DFT results

According to r2SCAN+rVV10, a sheet of ScInS3 [Cmc21] (1 layer) has an ionization potential of 6.85 eV. According to DFT (PBEsol), a (100) slab of monoclinic RbZnInAs2 [C2/m] (13.5 Å film) has an ionization potential of 3.72 eV. At the rev-vdW-DF2 level, a sheet of ZrSe2 [P63mc] (1 layer) shows an ionization potential of 5.75 eV. In the lab, ZrSe2 (P-3m1) shows an ionisation energy of 6.12 eV (single crystal, (001) face, photoemission). At the PBEsol+D3(BJ) level, an isolated sheet of rhombohedral Bi2S2Te [R-3m] (3 layers) shows an ionization potential of 6.17 eV. According to BLYP, selenium on the chlorine site (Se_Cl) in a sheet of InAlCl6 (1 in 24) (remark: doubtful) has an ionization potential of 6.97 eV. At the DFT (PBEsol) level, a (11-20) slab of rhombohedral Sc2In3N5 [R3m] (7.0 Å film) shows an ionization potential of 4.55 eV. At the N12-SX level, the (100) surface of AgCuIn2Te4 [I-42m] (15.8 Å film) shows an ionization potential of 5.44 eV. At the mTASK level, a (001) slab of orthorhombic Sr2SiO4 [Fddd] (16.1 Å film) shows an ionization potential of 5.64 eV. According to DFT (PBEsol), a (101) slab of tetragonal LaNbO4 [I41/a] (14.6 Å film) has an ionization potential of 5.32 eV. According to r2SCAN meta-GGA, a (100) slab of tetragonal Cu2AlBS4 [I-4] (5.1 Å film) (remark: doubtful: the cells may differ in a second way, such as a distortion that only some of them made, so their differences needn't come from the stated change) has an ionization potential of 5.43 eV. According to HSE06+D3, an isolated sheet of monoclinic Sn2Mo2S5Se3 [Cm] (2 layers) (remark: doubtful) has an ionization potential of 5.60 eV. According to WC, a (100) slab of tetragonal HfO2 [P42/nmc] (8.9 Å film) (remark: doubtful: the cell's symmetry or starting geometry may have kept it from a lower structure) has an ionization potential of 5.09 eV. According to SG4, a (100) slab of orthorhombic AgBiSF2 [Cmcm] (7.6 Å film) has an ionization potential of 6.08 eV. At the HSE06 hybrid DFT level, a (010) slab of monoclinic BaLaCuS3 [P21/m] (4.1 Å film) shows an ionization potential of 4.92 eV. At the r2SCAN meta-GGA level, a (110) slab of cubic TaCoCuAl [F-43m] (4.2 Å film) shows an ionization potential of 4.64 eV. According to r2SCAN+rVV10, a (11-20) slab of trigonal In3AlAs4 [P3m1] (10.5 Å film) has an ionization potential of 5.33 eV.